DFT results

α-gallium phosphate in P3121, -1% uniaxial strain parallel to [11-20] by GGA-PBE → volume per atom 14 Å^3/atom; vs measured: unstrained GaPO4 (P3121): volume 12.74 Å³/atom (293 K, diffraction)
InLuTe2 in I4/mcm by SevenNet-0 (machine-learned potential) → volume per atom 35 Å^3/atom
WSSe in P-6m2 by GFN1-xTB (tight binding) → volume per atom 18 Å^3/atom
pyrochlore Os2Bi2O7, +0.75% (001) biaxial strain by SevenNet-l3i5 (machine-learned potential) → volume per atom 13 Å^3/atom
HgCu2Zr in Fm-3m by SCAN → volume per atom 16 Å^3/atom
copper indium diselenide in R3m, +2% uniaxial strain parallel to [11-20] by GGA-PBEsol → volume per atom 24 Å^3/atom; vs measured: unstrained CuInSe2 (I-42d): volume 24.29 Å³/atom (diffraction)
In2HfZrSi2 in P-3m1 by GGA-PBE → volume per atom 19 Å^3/atom
In4AsN3 in P-43m, -0.75% uniaxial strain along [001] by CHGNet 0.3.0 (machine-learned potential) → volume per atom 19 Å^3/atom
Ga3AlSb4 in Cc by GGA-PBEsol → volume per atom 29 Å^3/atom
Ir3Ru7 in P3m1 by GGA-PBEsol → volume per atom 14 Å^3/atom
NaLaPI in P4/mmm by PET-OMat-S (machine-learned potential) → volume per atom 30 Å^3/atom
TiZrHfPb3O9 in P3m1 by r2SCAN meta-GGA → volume per atom 14 Å^3/atom
MgSiNSb in P3m1, +2% uniaxial strain parallel to [0001] by revPBE → volume per atom 21 Å^3/atom
ZnCo2O3 in C2/m, magnetic moments reversed on every other (010) plane by GGA-PBE → volume per atom 10 Å^3/atom
ZrN in P-6m2 by WC → volume per atom 12 Å^3/atom; vs measured: ZrN (Fm-3m): volume 11.99 Å³/atom (diffraction)
ThLi2N2 in P-3, P = 6 GPa by r2SCAN meta-GGA → volume per atom 12 Å^3/atom; vs measured: ThLi2N2 (P-3) at ambient pressure: volume 13.11 Å³/atom (diffraction)